Simulation summary

At the r²SCAN level, orthorhombic MnNi4 (No. 65) shows a ΔEf of -0.16 eV atom⁻¹.

According to HSE06, CuIn2PSe2 (I-4m2) has a calculated minimum vertical gap between the valence and conduction bands of 0.78 eV.

Experiment gives W2C (hexagonal) a formation enthalpy of -26.4 kJ/mol (298 K). According to r²SCAN, W2C (P-31m) has a ΔEf of 0.01 eV atom⁻¹.

According to r²SCAN, from the optical spectrum, orthorhombic Er3RuC4 (No. 71) has a plasma frequency ωp of the free electrons of 3.36 eV.

According to r²SCAN+D4, orthorhombic ZrAsTe (No. 71) has a G-modulus of 47 GPa and an elastic modulus of 115 GPa.

According to G0W0 with spin-orbit coupling, rhombohedral InSbTe3 (No. 160) has a calculated band gap of 0.60 eV.

According to r²SCAN, orthorhombic Zr3Ni4Ge2As2 (No. 71) (no spin) has a ΔEf of -0.80 eV atom⁻¹.

According to Eliashberg theory (on r²SCAN's linear response, with PBEsol's spin-orbit correction), Ta3Nb2 (I4/mmm) has an intrinsic coherence length ξ0 (r²SCAN, SOC-corrected where applicable) of 28 nm, a λep⟨(ħω)²⟩ in r²SCAN, including any correction for spin–orbit coupling of 264 meV² and a logarithmic average phonon frequency ω_log in r2SCAN, including any spin-orbit correction of 12.9 meV.

At the G0W0@r²SCAN level, orthorhombic ScSbTe3 (No. 62) shows an onset energy of fast electron-initiated impact ionization (G0W0) of 3.4 eV, a calculated Eg (G0W0, as used in the ionization rates) of 1.09 eV, a G0W0 onset of fast hole-initiated impact ionisation of 3.3 eV and a hot-electron lifetime 15 eV above the conduction band edge (G0W0) of 0.42 fs.

At the vdW-DF-cx level, tetragonal ThBiSb (No. 129) shows a volume of 30.1 Å3/atom.

At the phonons at Γ and the response to a field (r²SCAN) level, orthorhombic LiSrSb (No. 62) shows a relative permittivity εr (static, AMSET input) of 16.7 and an effective polar optical phonon energy ħω_po of 21 meV.

According to r²SCAN, the monoclinic Fe5C2 (201) surface (No. 15) has a surface formation energy of 2.30 J m⁻².

According to r²SCAN's bands fitted to HSE06's (with spin-orbit coupling), orthorhombic As2Se3 (No. 62) has an electronic band gap used (HSE06 hybrid functional, spin-orbit effects included) of 1.15 eV.

According to r²SCAN+U, rhombohedral AlCrO3 (No. 148) has a ΔEf of -2.87 eV atom⁻¹.

At the r²SCAN+rVV10 level, the triclinic RbSbBrF3 (1-11) surface (No. 2) shows a surface formation energy of 0.24 J m⁻².

Experimentally, ZnSnP2 (I-42d) has a thermal conductivity of 4.2 W/(m K) (polycrystal, 300 K, flash thermal diffusivity). At the Boltzmann equation in PBEsol level, chalcopyrite ZnSnP2 (I-42d) (temperature: 300) shows a mean κL at 300 K (BTE, PBEsol) of 39.26 W m-1 K-1, a lattice thermal conductivity along the least conductive direction at 300 K (BTE, PBEsol) of 38.70 W m-1 K-1, a κL,max/κL,min at 300 K from the PBEsol phonon BTE of 1.04, a PBEsol-BTE average phonon linewidth normalized by frequency at 300 K of 0.40 % and a fraction of lattice thermal conductivity due to wave-like tunneling at 300 K from the Boltzmann transport equation with PBEsol of 0.00 %.